## LaTe₂ (lanthanum ditelluride) (space group C2/m), uniaxial strain ∥ [100]: -0.75%
DFT-r2SCAN results
calculated band gap: 0.78 eV

## Cu₂InSb₂ (space group P-3m1), with the lattice vectors of Zn₂InSb₂
DFT-HSE06 results
calculated band gap: 0.00 eV

## ZrScRh₁₀ (space group C2/m)
HISS results
calculated band gap: 0.00 eV

## calcium ferrite-type strontium indate, (001) biaxial strain, ε = -1.6%
rMS-RPBEl results
calculated band gap: 2.42 eV
observed: SrIn2O4 (Pnma): optical gap = 3.8 eV (from a Tauc plot, at an unstated temperature, by diffuse reflectance, on a powder)